DFT results

crystal & symmetry & system & lab value & method & remark & result \\
\hline
HfSeTe & P2/m & +1.2% uniaxial strain along [100] & - & PBE+D3(BJ) & - & lattice parameter a 6.513 Å; cell length b 3.786 Å; c-axis length 6.546 Å; crystallographic density Dx 7.928 g/cc; mean nearest-neighbour distance 2.736 Å; d_min(Te–first shell) 2.867 Å \\
NaCl-type hafnium(IV) carbide & - & under biaxial strain of -2% in the (001) plane & - & GGA-PBE & - & volume per atom 12.2 Å³ per atom \\
beta-nickel monoaluminide & - & - & bulk modulus = 158 GPa & PET-MAD-S 1.6 (machine-learned potential) & - & K0 144 GPa \\
tetragonal SrCo2As2 & I4/mmm & - & a = 3.947, c = 11.773 Å (ThCr2Si2-type body-centred tetragonal, diffraction) & GGA-PBEsol & - & lattice parameter a 3.911 Å; c-axis length 11.47 Å; crystallographic density Dx 6.723 g/cc; mean nearest-neighbour distance 2.488 Å; d_min(Co–first shell) 2.305 Å; largest Co–ligand distance in the first coordination shell 2.305 Å \\
post-perovskite calcium iridate & - & at 8 GPa & - & GGA-PBE & doubtful & D(E) averaged from about 0.2 eV below to about 0.2 eV above EF 0.576 states/eV per atom; maximum local spin moment 0.315 Bohr magnetons \\
γ-CuTi-type ZrAg & - & (100) in-plane biaxial strain of -1.5%, no out-of-plane cell relaxation & - & GGA-PBEsol & - & D(E) averaged from about 0.2 eV below to about 0.2 eV above EF 0.548 states/eV per atom; average band velocity magnitude at EF 5.041 10⁵ m/s; strain energy 7.490 meV atom⁻¹; average in-plane stress (tensile positive) -4.286 GPa \\
Hf2ZrS6 & C2/m & -4.5% biaxial strain in the (001) plane & - & PET-OMat-S+D3(BJ) (machine-learned potential) & without LO-TO splitting & highest-frequency Γ mode without LO–TO splitting 352 1/cm \\
zinc blende Si0.5Ge0.5 & - & - & - & GGA-PBE & - & K0 74 GPa \\
Li2NbOsO6 & R3 & - & - & LDA & - & lattice parameter a 5.068 Å; c-axis length 13.49 Å; crystallographic density Dx 6.526 g/cc; mean nearest-neighbour distance 1.934 Å; d_min(Li–first shell) 1.994 Å; largest Li–ligand distance in the first coordination shell 2.005 Å \\
trigonal In5GaSb6 & P3m1 & - & - & PBE+D3 & doubtful: it includes the strain energy of another functional's geometry & E_f -0.10 eV atom⁻¹ \\
NbS2 & P-3m1 & +1% biaxial strain in the (0001) plane & - & optB88-vdW & - & D(E) averaged from about 0.2 eV below to about 0.2 eV above EF 0.668 states/eV per atom; average band velocity magnitude at EF 4.064 10⁵ m/s; strain energy 2.465 meV atom⁻¹; average in-plane stress (tensile positive) 1.780 GPa \\
tetragonal Ga4PN2Sb & I-42m & - & - & PBE+D3(BJ) & - & ΘD (elastic) 325.4 K \\
rhombohedral ordered Ba0.25Sr0.75F2 & R-3m & under biaxial strain of -1% in the (0001) plane & - & PET-MAD-S 1.6+D3(BJ) (machine-learned potential) & - & strain energy 1.240 meV atom⁻¹; average in-plane stress (tensile positive) -1.181 GPa \\
orthorhombic AuAlF4 & Cmmm & - & - & PBE+D3 & doubtful: it includes the strain energy of another functional's geometry & E_f -2.33 eV atom⁻¹ \\
hexagonal V3Sb2Se3 & P-62m & - & - & GGA-PBEsol & - & theoretical energy band gap 0.00 eV \\
δ2-molybdenum mononitride & - & - & MoN (hexagonal): density = 9.18 g/cm³ (theoretical (full) density) & LDA & - & lattice parameter a 2.820 Å; c-axis length 5.612 Å; crystallographic density Dx 9.447 g/cc; mean nearest-neighbour distance 2.149 Å; d_min(N–first shell) 2.149 Å; largest N–ligand distance in the first coordination shell 2.149 Å \\
cubic monostrontium ruthenate & Pm-3m & at 5 GPa & SrRuO3 (Pnma) at ambient pressure: ordered moment = 1.4 μB (for Ru, neutron powder diffraction) & GGA-PBEsol & - & D(E) averaged from about 0.2 eV below to about 0.2 eV above EF 0.644 states/eV per atom; spin polarization P close to the Fermi level 8.94 %; maximum local spin moment 0.617 Bohr magnetons \\
orthorhombic AuPtAl4 & Cccm & - & - & PET-OMat-S (machine-learned potential) & - & volume per atom 17.1 Å³ per atom \\
orthorhombic ordered InP0.5As0.5 & Ima2 & - & - & optB88-vdW & - & volume per atom 28.3 Å³ per atom \\
B2 CoAl & Pm-3m & at 6 GPa & CoAl (Pm-3m) at ambient pressure: a = 2.86 Å; CoAl (Pm-3m) at ambient pressure: density = 6.07 g/cm³ (pycnometric) & GGA-PBEsol & - & lattice parameter a 2.795 Å; crystallographic density Dx 6.532 g/cc; mean nearest-neighbour distance 2.421 Å; d_min(Al–first shell) 2.421 Å; largest Al–ligand distance in the first coordination shell 2.421 Å; ΔV/V0 -2.868 % \\
RuPb2TaO6 & Fm-3m & -3% biaxial strain in the (111) plane & - & GGA-PBEsol & - & theoretical energy band gap 0.00 eV \\
La2FeGaO6 & R-3 & - & - & GGA-PBE & - & net magnetization 0.50 μ_B/atom \\
monoclinic ordered WGe0.25Si1.75 & Pm & +5.4% [100]/[010] shear strain & - & LDA & - & D(E) averaged from about 0.4 eV below to about 0.4 eV above EF 0.167 states/eV per atom \\
cubic NiW2 & Fm-3m & - & - & GGA-PBE & - & volume per atom 16.0 Å³ per atom \\